Calculated properties

DFT (r2SCAN) run on ScTe (P63/mmc) (remark: doubtful: the average over energy may be far from the value at the Fermi level itself, and can even change the other way) finished: density of states N(E) averaged over approximately E_F ± 0.2 eV = 0.614 states/eV per atom
WC run on cubic perovskite BaNbO3 (Pm-3m) finished: density of states N(E) averaged over approximately E_F ± 0.2 eV = 0.249 states/eV per atom
DFT (r2SCAN) run on CoCu (P63/mmc), +1.6% uniaxial strain along [1-100] finished: density of states N(E) averaged over approximately E_F ± 0.2 eV = 0.568 states/eV per atom, average Fermi velocity = 5.008 10⁵ m/s, spin polarization around the Fermi energy = -52.56 %, largest on-site spin moment = 1.996 μ_B
DFT (r2SCAN) run on ZrMoTe₈ (P422) finished: density of states N(E) averaged over approximately E_F ± 0.2 eV = 0.265 states/eV per atom
DFT (r2SCAN) run on RuIr₃GeSi₃ (R3) finished: density of states N(E) averaged over approximately E_F ± 0.2 eV = 0.537 states/eV per atom
optB86b-vdW run on P (phosphorus) (Cmce) finished: density of states N(E) averaged over approximately E_F ± 0.2 eV = 0.028 states/eV per atom
PBE+rVV10L+U run on Pb₂BiTaO₆ (P4/mmm) finished: density of states N(E) averaged over approximately E_F ± 0.2 eV = 0.198 states/eV per atom
DFT (r2SCAN) run on Ni₃Cu₃Sn₂ (R-3m) finished: density of states N(E) averaged over approximately E_F ± 0.2 eV = 0.415 states/eV per atom
GFN1-xTB (tight binding) run on NbS₂ (niobium disulfide), 2D form, ε_biax = -1.5% in plane finished: density of states N(E) averaged over approximately E_F ± 0.2 eV = 1.105 states/eV per atom, energy relative to the unstrained structure = 1.848 meV/atom, average in-plane stress (tensile positive) = -0.825 N/m
rev-vdW-DF2 run on Re2S2SeTe (P3m1) finished: density of states N(E) averaged over approximately E_F ± 0.2 eV = 0.804 states/eV per atom
DFT (LDA) run on Ti₃WIrCu₅ (Amm2), pressure: 4 GPa finished: density of states N(E) averaged over approximately E_F ± 0.2 eV = 0.654 states/eV per atom
DFT (r2SCAN) run on ordered W₀.₈₇₅Mo₀.₁₂₅ (P-4m2), -1.6% axial strain in the [001] direction finished: density of states N(E) averaged over approximately E_F ± 0.2 eV = 0.305 states/eV per atom
DFT (PBE) run on ZrWC (P3m1) finished: density of states N(E) averaged over approximately E_F ± 0.2 eV = 0.519 states/eV per atom, average Fermi velocity = 2.078 10⁵ m/s
DFT (r2SCAN) run on HfTaNb₂N₄ (P2/m) finished: density of states N(E) averaged over approximately E_F ± 0.2 eV = 0.366 states/eV per atom
DFT (LDA) run on CoNi₃ (R-3m) finished: density of states N(E) averaged over approximately E_F ± 0.2 eV = 1.228 states/eV per atom, average Fermi velocity = 2.892 10⁵ m/s, spin polarization around the Fermi energy = -70.87 %, largest on-site spin moment = 1.540 μ_B [experiment: CoNi3 (alloy, Fm-3m): ordered moment = 1.9 μB (for Co, neutron diffuse scattering)]
DFT (PBE) run on LaPd (Cmcm) finished: density of states N(E) averaged over approximately E_F ± 0.2 eV = 0.792 states/eV per atom, average Fermi velocity = 4.695 10⁵ m/s
DFT (PBEsol) run on FeAg (P4/mmm) finished: density of states N(E) averaged over approximately E_F ± 0.2 eV = 0.989 states/eV per atom, average Fermi velocity = 3.671 10⁵ m/s, spin polarization around the Fermi energy = -70.96 %, largest on-site spin moment = 2.901 μ_B
r²SCAN+rVV10 run on LaGa3Te4 (I422) finished: density of states N(E) averaged over approximately E_F ± 0.2 eV = 0.363 states/eV per atom
DFT (LDA) run on δ-ZrH2 (Fm-3m) finished: density of states N(E) averaged over approximately E_F ± 0.2 eV = 0.473 states/eV per atom, average Fermi velocity = 2.552 10⁵ m/s
LDA (VWN) run on WGeSi (I4mm) finished: density of states N(E) averaged over approximately E_F ± 0.2 eV = 0.170 states/eV per atom
DFT (PBEsol) run on bcc tantalum finished: density of states N(E) averaged over approximately E_F ± 0.2 eV = 1.294 states/eV per atom, average Fermi velocity = 6.172 10⁵ m/s
DFT (PBEsol) run on TaMo₇ (P2/m) finished: density of states N(E) averaged over approximately E_F ± 0.2 eV = 0.563 states/eV per atom
DFT (PBEsol) run on IrCu₃ (Cmmm), in the unit cell of NiCu₃ finished: density of states N(E) averaged over approximately E_F ± 0.2 eV = 0.511 states/eV per atom, average Fermi velocity = 5.334 10⁵ m/s
DFT (r2SCAN) run on Zr₂VWSe₈, 2D form (remark: not the ground state) finished: density of states N(E) averaged over approximately E_F ± 0.2 eV = 0.459 states/eV per atom, spin polarization around the Fermi energy = 40.56 %